When AlTi$_{3}$Si$_{3}$O$_{12}$N [R3, #146] is calculated with DFT-r2SCAN, the mean atomic volume is 10.3 Å^3/atom.

When KInTe [Pnma, #62] is calculated with DFT-r2SCAN, the mean atomic volume is 38.9 Å^3/atom.

We ran DFT-r2SCAN on ordered Ge$_{0.2}$Si$_{0.8}$C [I$\bar{4}$, #82] and found that its mean atomic volume is 10.6 Å^3/atom.

We ran DFT-r2SCAN on K$_{3}$SrSi$_{8}$ [P6/mmm, #191] and found that its mean atomic volume is 24.2 Å^3/atom.

When BaSiC [P2, #3] is calculated with DFT-r2SCAN, the mean atomic volume is 26.3 Å^3/atom.

In experiments on CuNb3O8 (P21/c), the volume is 11.67 Å³/atom (diffraction). When CuNb$_{3}$O$_{8}$ [P$\bar{1}$, #2] is calculated with DFT-PBEsol, the mean atomic volume is 13.7 Å^3/atom.

We ran DFT-r2SCAN on CaCdO$_{2}$ [Fd$\bar{3}$m, #227] and found that its mean atomic volume is 13.3 Å^3/atom.

When (CF4)(NOF3) [P1] is calculated with r2SCAN+rVV10, the mean atomic volume is 12.1 Å^3/atom.

We ran DFT-r2SCAN on Ga2GeTe [I-42d] and found that its mean atomic volume is 26.5 Å^3/atom.

We ran HSE06+D3 on AuAlTe$_{2}$ [I$\bar{4}$2d, #122] and found that its mean atomic volume is 28.6 Å^3/atom.

We ran DFT-r2SCAN on Bi$_{4}$AsO$_{4}$Te [Cmmm, #65] and found that its mean atomic volume is 19.8 Å^3/atom.

Measurements on ZnSeO3 (Pbca) find a volume of 13.40 Å³/atom (diffraction). We ran r2SCAN+D4 on zinc selenite [Pnma, #62] and found that its mean atomic volume is 11.3 Å^3/atom.

We ran DFT-r2SCAN on KBaBiNbO$_{6}$ [F$\bar{4}$3m, #216] and found that its mean atomic volume is 14.8 Å^3/atom.

When SrHg3Ti4O12 [C2/m] is calculated with DFT-r2SCAN, the mean atomic volume is 13.8 Å^3/atom.

When LaRhSi [P2$_{1}$3, #198] is calculated with DFT-r2SCAN, the mean atomic volume is 21.8 Å^3/atom.

When Pt3HfS8 [P-3m1] is calculated with r2SCAN+rVV10, the mean atomic volume is 20.0 Å^3/atom.